{"formula": "W7Cr", "sg": "C2/m", "xc": "PET-OMat-S (machine-learned potential)", "formation energy [eV per atom]": 0.04}
{"formula": "rock-salt silver chloride", "xc": "PBE+rVV10L", "remark": "without LO-TO splitting", "highest zone-center phonon frequency [cm⁻¹]": 109, "observed": "highest zone-centre phonon = 119 cm⁻¹ (25 K, far-infrared reflection)"}
{"formula": "Al4Sb3Bi", "sg": "Cm", "xc": "HSE06 hybrid DFT", "calculated band gap [eV]": 1.40}
{"formula": "vanadium platinum silicide VPt2Si3", "sg": "Pmc21, no. 26", "case": "+3% biaxial (001) strain at constant perpendicular cell length", "xc": "r2SCAN meta-GGA", "mean distance to the nearest neighbour [Å]": 2.458, "shortest distance from Si to its first shell of neighbours [Å]": 2.400, "longest distance from Si to its first shell of neighbours [Å]": 3.078}
{"formula": "rutile titanium dioxide", "sg": "P42/mnm, no. 136", "case": "[001] axis strained uniaxially by -2.4%", "xc": "r2SCAN meta-GGA", "hole mass (harmonic mean over directions) [m_e]": 4.486, "energy relative to the unstrained cell [meV/atom]": 8.038, "uniaxial stress, positive in tension [GPa]": -10.47, "observed": "unstrained TiO2 (anatase, I41/amd): hole mass = 0.8 m_e"}
{"formula": "europium osmium gallium silicide Eu2Os5GaSi8", "sg": "I4/mmm, no. 139", "xc": "PBE+U", "calculated gap between filled and empty bands at the mesh's k-points, which can be wider than the band gap (0 if under 0.1 eV) [eV]": 0.00}
{"formula": "zirconium tungsten carbide Zr4WC5", "sg": "R-3m, no. 166", "case": "biaxially strained by +2% in the (0001) plane", "xc": "DFT (PBEsol)", "density of states within about 0.2 eV of the Fermi level [states/eV per atom]": 0.245, "energy relative to the unstrained cell [meV/atom]": 15.14, "mean in-plane stress, positive in tension [GPa]": 9.916}
{"formula": "CoNi2Pd intermetallic", "sg": "Cmmm, no. 65", "xc": "DFT (PBEsol)", "net magnetic moment [μB per atom]": 0.89}